Computed values

Crystal & Space group & Case & Functional & Remark & Result & experimental value \\
\hline
trigonal Ta$_{2}$NbFe$_{8}$Ga & P3m1 & - & PBEsol+DMFT & - & largest persistent d-electron local moment in the paramagnet 0.658 Bohr magnetons; instantaneous d-shell moment (maximum over sites) 1.894 Bohr magnetons & - \\
monoclinic Ba$_{2}$GeTe$_{5}$ & Cm & - & r²SCAN & - & near-Fermi-level density of states (DOS, window half-width ≈ 0.4 eV) 0.128 states/eV per atom & - \\
monoclinic Cs$_{2}$ZrCl$_{4}$Br$_{2}$(100) surface & C2/m & 12.8 Å slab & HSEsol & - & IP 6.97 eV & - \\
rhombohedral Ni$_{3}$AuC & R-3m & - & optPBE-vdW & - & average volume per atom 11.5 Å^3/atom & - \\
LaCuIn2 & Cmcm & (100) surface, 9.0 Å film & PBEsol & - & near-Fermi-level density of states (DOS, window half-width ≈ 0.2 eV) 0.712 states/eV per atom & - \\
In2F3 & C2/m & - & PET-MAD-S 1.6 (machine-learned potential) & without LO-TO splitting & ω$_{max}$(Γ) 390 1/cm & - \\
orthorhombic In$_{3}$Al$_{3}$As$_{4}$Sb$_{2}$ & C222 & neutral indium vacancy (next to 2 As and 2 Sb), 24-atom simulation cell, with respect to the elemental phases & r²SCAN & doubtful: it includes the strain energy of another functional's geometry & formation enthalpy 3.30 eV & - \\
tetragonal TiNbWAl(110) surface & P4mm & 11.5 Å slab & r²SCAN+D3(BJ)-ATM & - & near-Fermi-level density of states (DOS, window half-width ≈ 0.2 eV) 0.683 states/eV per atom & - \\
NiAs-type IrSn & P63/mmc & Mn substituting for Ir, 16.7% Mn & rSCAN & - & near-Fermi-level density of states (DOS, window half-width ≈ 0.4 eV) 0.461 states/eV per atom; spin polarization near the Fermi level -17.05 %; total magnetic moment per cell 3.913 Bohr magnetons; largest atomic spin magnetic moment 3.889 Bohr magnetons & - \\
tetragonal LaCu$_{4}$AsP$_{2}$ & P4/nmm & neutral arsenic vacancy, 32-atom simulation cell, with respect to the elemental phases & HSE06 & doubtful: it includes the strain energy of another functional's geometry & formation enthalpy 1.99 eV & - \\
cubic Fr$_{2}$NbBr$_{6}$(110) surface & Fm-3m & 3.8 Å slab & HSE06 & - & near-Fermi-level density of states (DOS, window half-width ≈ 0.2 eV) 0.603 states/eV per atom & - \\
RhPt4Al5 & P4/m & - & r²SCAN-L & - & near-Fermi-level density of states (DOS, window half-width ≈ 0.2 eV) 0.344 states/eV per atom & - \\
hexagonal Hf$_{5}$Ga$_{3}$ & P6$_{3}$/mcm & neutral gallium interstitial, Ga-rich limit, 32-atom supercell & r²SCAN & - & formation enthalpy 0.25 eV & - \\
hexagonal Hf$_{4}$ZnInN$_{2}$ & P-6m2 & neutral hafnium vacancy (site 2 of 2), 32-atom simulation cell, with respect to the elemental phases & LDA & doubtful: it includes the strain energy of another functional's geometry & formation enthalpy 4.07 eV & - \\
tetragonal Pd$_{5}$SnSi & P4/mmm & neutral palladium vacancy (12-fold site), 28 atoms/cell & HSE06 & - & near-Fermi-level density of states (DOS, window half-width ≈ 0.4 eV) 0.198 states/eV per atom & - \\
trigonal Ta$_{4}$V$_{5}$WC$_{5}$ & P3m1 & carbon-site boron (site 1 of 5), doped with 5% boron & r²SCAN+D3(BJ)-ATM & - & near-Fermi-level density of states (DOS, window half-width ≈ 0.4 eV) 0.412 states/eV per atom & - \\
rock-salt InN & Fm-3m & - & LDA & - & incompressibility 181 GPa & bulk modulus 170 GPa \\
Ba4Sr2N3H3 & C2/m & - & PBEsol & - & static dielectric constant 20.2 & - \\
MoReS4 & Pmmn & sheet, 2 layers & r²SCAN+D3(BJ) & - & work function Φ 4.52 eV & - \\
orthorhombic TiCoAs & Pnma & - & PBEsol & - & average volume per atom 13.1 Å^3/atom & - \\
rhombohedral CoPtCu$_{12}$ & R-3 & - & EAM (force field) & not the ground state & Debye temperature from elastic wave velocities 341.1 K & - \\
Ti3Ni3GeSi2 & P-62m & (10-10) surface, 15.8 Å film & HSEsol & - & near-Fermi-level density of states (DOS, window half-width ≈ 0.2 eV) 0.348 states/eV per atom & - \\
cubic LaIrGe & P2$_{1}$3 & - & r²SCAN+D3(BJ)-ATM & - & average volume per atom 22.7 Å^3/atom & - \\
tetragonal VWCr$_{2}$ & P4/mmm & neutral vanadium-on-tungsten antisite, 32 atoms/cell & r²SCAN & - & near-Fermi-level density of states (DOS, window half-width ≈ 0.4 eV) 0.635 states/eV per atom & - \\
orthorhombic BaSbO$_{2}$Cl(100) surface & Cmcm & 5.8 Å slab & r²SCAN & - & electron affinity χ 3.38 eV & - \\
orthorhombic Ta$_{4}$Mo$_{3}$Ir & Pmmm & - & PET-OMat-S (machine-learned potential) & - & E$_{f}$ -0.33 eV atom⁻¹ & - \\
cubic ordered Mg$_{0.75}$Zn$_{0.25}$O & P-43m & neutral zinc-on-magnesium antisite, 32 atoms/cell & HSE06 & - & calculated largest energy gap near the Fermi level 4.185 eV; calculated energy gap between occupied and unoccupied states 4.185 eV & - \\
hexagonal TaRh$_{3}$ & P6$_{3}$/mmc & - & HSE06 & - & near-Fermi-level density of states (DOS, window half-width ≈ 0.2 eV) 0.503 states/eV per atom & - \\
trigonal LiSrCuF$_{6}$ & P312 & neutral fluorine vacancy, 27 atoms/cell & LDA+U & - & total magnetic moment per cell 5 Bohr magnetons; largest atomic spin magnetic moment 1.171 Bohr magnetons & - \\
Mg2CuGaSe4 & I-42m & As substituting for Se, 1 in 20 & optPBE-vdW & - & substitution energy E$_{sub}$ 1.93 eV & - \\
hexagonal Y$_{6}$RuSb$_{2}$ & P-62m & neutral ruthenium interstitial, 27 atoms/cell & r²SCAN+SOC & - & near-Fermi-level density of states (DOS, window half-width ≈ 0.4 eV) 0.791 states/eV per atom & - \\
orthorhombic TiAlCu$_{6}$ & Pmm2 & - & PBEsol & - & near-Fermi-level density of states (DOS, window half-width ≈ 0.4 eV) 0.453 states/eV per atom; energy of mixing ΔE$_{mix}$ (reference states: TiCu$_{3}$ and AlCu$_{3}$, both in space group Pmmn) 27.53 meV/atom & - \\